When CsCl-type HfCo is calculated with r2SCAN0, the a-axis length is 3.210 Å. Experimentally, it has a = 3.165 Å (primitive cubic, powder, mechanically alloyed).
When δ-MoN [P63mc] is calculated with LDA, the Mo spin magnetic moment m_s is 0.00 μ_B.
When CsInCl3 [No. 87] (r2SCAN+rVV10 optimized structure) is calculated with HSE06, the calculated bandgap energy is 2.6 eV. In experiments on it, the optical gap is 2.9 eV (charge-ordered distorted double perovskite, 300 K, optical absorbance in diamond anvil cell).
When zircon-type ScPO4 [I41/amd] is calculated with revTPSS (remark: without LO-TO splitting), the ω_max(Γ) is 1060 cm⁻¹.
When Ba4Ru3O10 [No. 64] is calculated with HSE06+D3 (remark: in its own antiferromagnetic order), the magnetic moment is 0.0 Bohr magnetons per atom.
We ran PBEsol on hexagonal WC [P-6m2] and found that its G (polycrystalline average) is 296 GPa, its Young's modulus (isotropic average) is 715 GPa, its isotropic Poisson ratio ν is 0.209, its C11 is 736 GPa, its C12 is 247 GPa and its C13 is 187 GPa. When it is measured, the shear modulus is 282 GPa (hexagonal), the Young's modulus is 696.27 GPa (293 K), the Poisson's ratio is 0.21 (ceramic, typical value), the C11 is 720 GPa (single crystal, ultrasonic pulse-echo), the C12 is 254 GPa (single crystal) and the C13 is 267 GPa (single crystal).
We ran PET-OMat, Reuss's bound at 300 K, on a structure that the potential relaxed and DFT didn't on LaB6 [No. 221] and found that its B_0 is 173 GPa. Experiment gives LaB6 (Pm-3m) a bulk modulus of 170 GPa (single crystal, 200 K, ultrasonic).
When antifluorite K2Te is calculated with LDA, the a-axis length is 7.926 Å. As measured, it has a = 8.15 Å (fluorite, X-ray diffraction).
When L21 Rh2CuSn is calculated with vdW-DF-cx, the ΔE_f is -0.3 eV per atom.
When huntite-type GdFe3(BO3)4 is calculated with vdW-DF-cx, the Gd spin magnetic moment m_s is 6.81 μ_B and the Fe spin magnetic moment m_s is 3.76 μ_B.
When hausmannite (Mn3O4) is calculated with B3LYP, the C33 is 141 GPa, the C44 is 56.6 GPa and the C66 is 31.9 GPa.
When beta-LiGaO2 is calculated with r2SCAN0, the total (electronic + ionic) dielectric constant is 6. Experiment gives LiGaO2 (Pna21) a static permittivity of 8.5 (for longitudinal-wave transducer element).
When SnGeS3 [No. 14] (r2SCAN+rVV10 optimized structure) is calculated with PBE0, the calculated minimum direct band gap is 3.01 eV. In the lab, it shows a band gap of 2.23 eV.
We ran SCAN on scheelite-type SrMoO4 [No. 88] and found that its ΔE_f is -2.8 eV per atom. Experimentally, it has a formation enthalpy of -369.8 kcal/mol, or -2.673 eV/atom (298 K).
We ran PBEsol on EuBiW2O9 [No. 62] and found that its a-axis length is 32.511 Å, its cell parameter along the b axis is 5.660 Å and its c lattice constant is 3.943 Å. In experiments on it, a = 32.295, b = 5.652, c = 3.985 Å (293 K, diffraction, on the paper's own axes).
When Sr2InNbO6 [P21/c] is calculated with revPBE+D3, the total (electronic + ionic) dielectric constant is 27. Experimentally, Sr2InNbO6 (phase not stated) has a static permittivity of 26 (ceramic, microwave frequency).